DFT results

Ni2GeSi (space group P21), (001) surface, 9.4 Å film by GGA-PBE → N(E) within ~0.2 eV of E_F 0.327 states/eV per atom
Pt3IrSi4 (space group Cm) by LDA (remark: doubtful: it includes the strain energy of another functional's geometry) → enthalpy of formation -0.77 eV/atom
pyrite-type ZnSe2 (110) surface (space group Pa-3), 9.0 Å thick by LDA → electron affinity 4.69 eV
Fe2CoNi (space group Cmcm) by PET-OMat-S (machine-learned potential) → lowest zone-centre optic mode frequency (negative when imaginary) 94.76 1/cm
B20 CoGe (001) surface, 9.3 Å thick by PET-OMat-S (machine-learned potential) → specific surface energy 1.26 J/m^2
Zr3ClF5, sheet by GGA-PBEsol → highest Γ-point phonon frequency of the simulation cell 492.0 1/cm
KNbO3 (space group Pm-3m) by GGA-PBE → enthalpy of formation -2.52 eV/atom; vs experiment: KNbO3 (orthorhombic perovskite, Amm2): formation enthalpy -1336 kJ/mol, or -2.769 eV/atom (powder, 298 K, oxide melt solution calorimetry with thermochemical cycle)
ZrSn3Se8 (space group P-3m1) by HSEsol → computed min. direct gap 0.816 eV
IrCoGe2 (001) surface (space group P2_1), 14.4 Å thick by GGA-PBE → WF 4.60 eV
SnGeS2TeSe, sheet by r²SCAN → WF 5.29 eV
MnFeCoNi (110) surface (space group Pmm2), 4.0 Å thick by r2SCAN+rVV10 (remark: doubtful: it includes the strain energy of another functional's geometry) → specific surface energy 1.92 J/m^2
CuPt-ordered Ga0.5Al0.5As (11-20) surface, 10.0 Å thick by rSCAN (remark: doubtful: it includes the strain energy of another functional's geometry) → specific surface energy 0.79 J/m^2
hcp Hf (space group P63/mmc), (10-10) surface, 16.4 Å film by r²SCAN → N(E) within ~0.2 eV of E_F 1.006 states/eV per atom
BP (space group Imm2), neutral antisite B on the P sublattice, biaxially strained by -1.2% in the (110) plane, supercell of 32 atoms, phosphorus-rich by PET-OMat-S (machine-learned potential) → formation energy 3.68 eV
delafossite LaCuO2 (space group R-3m), (10-10) surface, 6.7 Å film by WC → electron affinity 3.59 eV
rhombohedral BiFeO3 (space group R3c), Co at the Fe position, on 1 of 6 sublattice sites by vdW-DF-cx (remark: doubtful: it includes the strain energy of another functional's geometry) → ΔE_sub 1.24 eV
Li2PdAl (space group F-43m), neutral Al vacancy, pure-element reservoirs, 64-atom supercell by PET-MAD-S 1.6 (machine-learned potential) → formation energy 1.25 eV
CdZnS2 (space group P3m1), neutral Cd vacancy (site 4 of 4), 48-atom cell by LDA (remark: doubtful: the moment doesn't fit the electron count, so bands are partly filled on this k-mesh) → total magnetic moment per cell 1.399 μ_B, maximum spin magnetic moment on a single atom 0.330 μ_B
Ge2BiSbTeSe4 (space group Cm) by PET-MAD-S 1.6 (machine-learned potential) (remark: doubtful: the cell and its end members may not have kept one structure) → mixing energy relative to Ge2BiSbTe5 and Ge2BiSbSe5 in the Cm structure 7.307 meV per atom
Ti2Sn (space group P6_3/mmc) by PET-OMAD-S (machine-learned potential) → atomic volume 17.7 Å³/atom; vs experiment: volume 17.81 Å³/atom (diffraction)
MgZn2Se3 (space group P3m1), (11-20) surface, 4.1 Å film by LDA → computed min. direct gap 2.490 eV
AlGa2N3 (space group Imm2) by HSE06@PBE → computed min. direct gap 3.795 eV; vs experiment: AlGa2N3 (alloy, P63mc): band gap 4.09 eV (film, photoluminescence peak)
Mg2GaAl3O8 (space group R-3m) by SevenNet-0 (machine-learned potential) → B_0 175 GPa
LuVAs2Cl2 (space group Pm), sheet, 1 layer by PBE+D3(BJ) (remark: doubtful) → electron affinity 4.90 eV